| Crystal | Symmetry | lab value | Functional | Remark | Volume [Å³ per atom] |
|---|---|---|---|---|---|
| CsRbLiInCl6 | R3m | - | vdW-DF | - | 29.9 |
| Ta3NbGe2Se2 | C2 | - | GGA-PBE | - | 17.7 |
| beta-Sn3N4 | - | - | GGA-PBEsol | - | 16.6 |
| Bi2ZnO6 | Pmn2_1 | - | GGA-PBEsol | - | 13.4 |
| SrCaTe2 | P4/mmm | - | r²SCAN | - | 35.2 |
| Nb3SbO10 | Cm | - | GGA-PBEsol | - | 14.1 |
| TiHfPb2O6 | I4/m | - | GGA-PBE | - | 13.2 |
| AlInPAs | Pmn2_1 | - | RPBE | - | 25.4 |
| Ta2O5 | Pbam | Ta2O5 (Pmmm): volume = 12.73 Å³/atom (diffraction) | SevenNet-0 (machine-learned potential) | - | 18.6 |
| TiSrO3 | R3m | TiSrO3 (Pm-3m): volume = 11.91 Å³/atom (diffraction) | PBEsol+U | doubtful: this method may have relaxed the cell to another structure than the given one | 12.0 |
| SnSSe | Cm | - | PBE+D3(BJ) | - | 24.1 |
| Na2Ba6BiSbO12 | R-3 | - | MACE-MPA-0 (machine-learned potential) | - | 17.7 |
| GaAlY2O6 | R-3 | - | revPBE | - | 11.2 |
| TaWO4 | Pmmm | - | DFT-LDA | - | 11.0 |
| Fe3MnN | R-3m | - | MACE-MPA-0 (machine-learned potential) | - | 10.7 |
| Cd2HF3 | Pn-3m | - | r²SCAN | - | 12.8 |